Computed values

1. rock-salt hafnium carbide in Fm-3m, cubic: DFT (r2SCAN) (remark: without LO-TO splitting) highest-frequency Γ mode without LO–TO splitting 420 cm^-1
2. LiLaV2O7 in I-4m2, tetragonal: PBEsol+U computed minimum vertical band gap 1.069 eV
3. SrC2N2S2 in C2/c, monoclinic, -0.8% uniaxial strain along [010]: HSEsol computed band-gap energy 4.8 eV
4. Ga2H3P3O9 in P63/m: r²SCAN0 computed band-gap energy 8.3 eV
5. Cd2NbVO7 in Ima2, orthorhombic: PBE+U largest local magnetic moment (spin contribution) 0.000 μ_B
6. Ga3Al2BN6 in P3m1, trigonal: PET-OMAD-S (machine-learned potential) elastic modulus C44 90.82 GPa, Voigt-Reuss-Hill Poisson ratio ν_VRH 0.338, Vickers hardness H_V from an empirical formula 11.11 GPa, longitudinal sound speed in the polycrystalline material 7.865 km s⁻¹, v_t (polycrystal) 3.891 km s⁻¹, Debye characteristic temperature from elastic data 599.6 K
7. Ga2SeS in R3m, rhombohedral, at 4.5 GPa: DFT (LDA) computed band-gap energy 0.7 eV
8. Ga2AlBAs4 in P3m1, trigonal: DFT (r2SCAN) (remark: doubtful: the gap is so narrow that the bands may be crossed or inverted) computed band-gap energy 0.1 eV
9. Ca6CoPdTi2O12 in R32, rhombohedral: DFT-PBEsol (remark: doubtful: a missing or small moment may come from starting with too little spin, or none) atomic volume 12 Å^3/atom
10. WMoS4, nanosheet, +3% uniaxial strain in its plane, at right angles to a shortest lattice vector, other dimensions held: DFT-PBEsol average nearest-neighbor distance 2.398 Å, thickness between the outermost atoms 3.092 Å, minimum first-shell distance around Mo 2.397 Å, largest Mo–ligand distance in the first coordination shell 2.425 Å
11. YAgSTe in Pmm2, orthorhombic: PET-OMat-S+D3(BJ) (machine-learned potential) shear modulus (VRH average) 26.41 GPa, Hill Young's modulus E_H 66.90 GPa, Voigt-Reuss-Hill Poisson ratio ν_VRH 0.267, longitudinal sound speed in the polycrystalline material 3.712 km s⁻¹, v_t (polycrystal) 2.093 km s⁻¹, Debye characteristic temperature from elastic data 238.5 K
12. TaVSe5 in I4mm: DFT (LDA) DOS within ~0.2 eV of E_F 0.717 states/eV per atom, largest local magnetic moment (spin contribution) 0.000 μ_B
13. Ca3SiGe5 in R3, rhombohedral, -2.4% biaxial strain in the (0001) plane, other dimensions held: DFT (LDA) DOS within ~0.2 eV of E_F 0.109 states/eV per atom
14. GeSiO4 in I-4, tetragonal, +1.5% biaxial strain in the (001) plane: DFT-PBE atomic volume 16 Å^3/atom
15. CuGaS2 (copper gallium sulfide) in P4/mmm, tetragonal: DFT (r2SCAN) lowest zone-centre optic mode frequency (negative when imaginary) 37.64 cm^-1
16. TiNi3 in Pm-3m, cubic, on the lattice of FeNi3: revPBE Fermi velocity averaged over the Fermi surface 2.597 10⁵ m/s, largest local magnetic moment (spin contribution) 0.000 μ_B
17. fluorite-type silica: HSE06@PBE computed band-gap energy 3.6 eV [experimental value: SiO2 (phase not stated): band gap = 9.0 eV (indirect)]
18. ScZrC2 in R-3m, rhombohedral: SevenNet-0 (machine-learned potential) lowest zone-centre optic mode frequency (negative when imaginary) 191.0 cm^-1
19. CrBO3 (chromium borate) in R-3c, rhombohedral: MACE-MPA-0 (machine-learned potential) (remark: without LO-TO splitting) highest-frequency Γ mode without LO–TO splitting 1148 cm^-1
20. W2Mo3 in R-3m, at 2.5 GPa: rSCAN atomic volume 16 Å^3/atom
21. HfZr3O8 in P-4m2, tetragonal, +3.6% uniaxial strain along [001], other dimensions held: DFT-PBE harmonic average of the effective mass of holes over crystal directions 1.362 mₑ, strain energy 10.03 meV per atom, uniaxial stress (tension positive) 7.407 GPa
22. HfTi3O8 in Cmmm, orthorhombic, +1% uniaxial strain along [100]: DFT-PBE (remark: doubtful) m_e* 0.91 mₑ
23. L10 PtPd, -1.5% biaxial strain in the (001) plane, other dimensions held: rVV10 DOS within ~0.2 eV of E_F 1.914 states/eV per atom, strain energy 10.10 meV per atom, average in-plane normal stress (+ tensile, − compressive) -6.920 GPa
24. PdNiGeSi in Pm, monoclinic: WC DOS within ~0.4 eV of E_F 0.289 states/eV per atom
25. In2Ga3N5 in R3m, -2.4% biaxial strain in the (0001) plane: DFT-PBEsol atomic volume 13 Å^3/atom
26. BSb in F-43m: GLLB-SC m_e* 0.34 mₑ
27. CdGeO2Cl2 in Pmm2, orthorhombic: PBE+D3(BJ) computed minimum vertical band gap 0.968 eV
28. ScAl3B2N6 in Cm: PET-MAD-S 1.6 (machine-learned potential) lowest zone-centre optic mode frequency (negative when imaginary) -60.41 cm^-1
29. InGaTe2, nanosheet: WC (remark: doubtful) electron affinity 4.1 eV
30. TaMoSTe3 in P3m1, trigonal: optB88-vdW DOS within ~0.2 eV of E_F 0.587 states/eV per atom
31. Mg2CdPAs in P3m1, trigonal: PBE0@PBE computed minimum vertical band gap 1.693 eV
32. LaLuO3 (lanthanum lutetium oxide) in P3m1, trigonal: GW (G₀W₀@PBE) (remark: doubtful) computed band-gap energy 4.7 eV [experimental value: LaLuO3 (Pnma): optical gap = 5.6 eV (at an unstated temperature, on a single crystal)]